AgGaS2 [I-42d] by dielectric-dependent hybrid r2SCAN => calculated fundamental gap including SOC 2.68 eV [expt.: band gap 2.75 eV (chalcopyrite)]
gallium oxide [C2/m, monoclinic] by r2SCAN+rVV10 => calculated fundamental gap including SOC 2.97 eV [expt.: Ga2O3 (β, monoclinic): band gap 4.8 eV (approximate)]
indium arsenide [F-43m, cubic] by r2SCAN+rVV10 => calculated fundamental gap including SOC 0.01 eV [expt.: band gap 0.35 eV (298 K)]
AlGaAs2 [P-4m2, tetragonal] by r2SCAN+rVV10 => calculated fundamental gap including SOC 1.35 eV
magnesium silicon arsenide [I-42d, tetragonal] by dielectric-dependent hybrid r2SCAN => calculated fundamental gap including SOC 2.00 eV [expt.: optical gap 1.83 eV (at an unstated temperature)]
LaGaO3 [Pnma] by HSE06 => calculated fundamental gap including SOC 5.52 eV [expt.: band gap 4.4 eV (orthorhombic perovskite)]
Ga2AsP [P-4m2, tetragonal] by HSE06 => calculated fundamental gap including SOC 1.77 eV [expt.: Ga2AsP (alloy, F-43m): band gap 2.0 eV (300 K)]
copper indium sulfide [I-42d, tetragonal] by dielectric-dependent hybrid r2SCAN => calculated fundamental gap including SOC 1.18 eV [expt.: band gap 1.53 eV (chalcopyrite, single crystal, 300 K, spectroscopic ellipsometry)]
aluminum antimonide [F-43m, cubic] by dielectric-dependent hybrid r2SCAN => calculated fundamental gap including SOC 1.70 eV [expt.: band gap 1.6 eV (sphalerite, 298 K)]
lanthanum indate [Pnma, orthorhombic] by HSE06 => calculated fundamental gap including SOC 4.36 eV
zinc tin arsenide [I-42d, tetragonal] by HSE06 => calculated fundamental gap including SOC 0.67 eV [expt.: band gap 0.75 eV]
Ge [Fd-3m] by dielectric-dependent hybrid r2SCAN => calculated fundamental gap including SOC 0.64 eV